Simulation summary

formula & symmetry & observed & method & result \\
\hline
V13SrO18 & No. 1 & - & r2SCAN+U & field gradient Vzz (Sr) 1.50 ×10²¹ V/m²; field gradient's asymmetry (Sr) 0.46; quadrupole coupling size (Sr) 11.1 MHz; highest NQR line (Sr) 1.81 MHz \\
PdNi2MnN & No. 123 & - & r²SCAN & site moments (Mn) 3.30 μB; site moments (Ni) 0.50 μB; site moments (Pd) 0.31 μB; site moments (N) -0.07 μB \\
NaAuBr4·2H2O & Pnma & - & r2SCAN + SOC & valence spin splitting 0.00 meV; valence spin splitting coefficient α 0.00 eV Å; conduction spin splitting 0.00 meV; conduction spin splitting coefficient α 0.00 eV Å \\
ScNiKS3 & No. 11 & - & r²SCAN & volume 22.8 Å³/atom \\
UCs2Br2Cl4 & No. 139 & - & r2SCAN+U & hole mass (in the ab plane) 35 m_e \\
MoFeNiRh & I-4m2 & - & r²SCAN & reflectance (450 nm) 64 %; reflectance (550 nm) 61 %; reflectance (633 nm) 62 %; reflectance (650 nm) 63 % \\
AuAgPt2Sc4 & No. 166 & - & r²SCAN & states at the Fermi level per eV per atom of its element (Sc 3d) 0.74; states at the Fermi level per eV per atom of its element (Pt 5d) 0.22; states at the Fermi level per eV per atom of its element (Ag 4d) 0.071; states at the Fermi level per eV per atom of its element (Au 5d) 0.13 \\
ReYBa2O6 & No. 225 & ReYBa2O6 (P21/c): volume = 14.68 Å³/atom (diffraction) & r²SCAN & volume 14.7 Å³/atom \\
Sr2AgGa5 & Cmcm & - & r²SCAN & mean Bader charge (Sr) 1.35 e; mean Bader charge (Ag) -0.82 e; mean Bader charge (Ga) -0.38 e \\
Cu2FeTi3(PO4)6 & P1 & - & HSE & calculated band gap 0.08 eV \\
UCoI6 & No. 2 & - & r2SCAN+U+rVV10 & hole mass (along a) 8.5 m_e \\
SnInRb2Br5 & No. 36 & - & r2SCAN+rVV10 & formation energy -1.31 eV/atom \\